Computed values

| crystal | space group | method | result | experimental value |
|---|---|---|---|---|
| SnO2 | C2/m | DD-r²SCANH | calculated smallest direct gap 4.937 eV | SnO2 (P42/mnm): band gap = 3.6 eV (300 K, optical) |
| HgInAsSe | Cm | HSE06 hybrid DFT | volume 28.9 Å³/atom | - |